Simulation summary

Crystal	Symmetry	Theory	Result	experimental value
Ba2 O18 Te3 V4	C2/c, no. 15	r2SCAN, corrected for spin-orbit coupling	calculated minimum direct band gap 3.23 eV	-
triclinic CuWO4	P-1	HSE06, Reuss's bound, as under hydrostatic pressure	bulk elastic modulus 60 GPa	bulk modulus 139 GPa
NiO	Fm-3m	vdW-DF-cx	bulk elastic modulus 215 GPa	bulk modulus 196 GPa (NaCl type, mean cation polyhedral modulus, equals crystal's by symmetry)
Ge1 In2 Li2 S6	Cc, no. 9	PBE+D3	atomic volume 22 Å³ per atom	volume 22.29 Å³/atom (296 K, diffraction)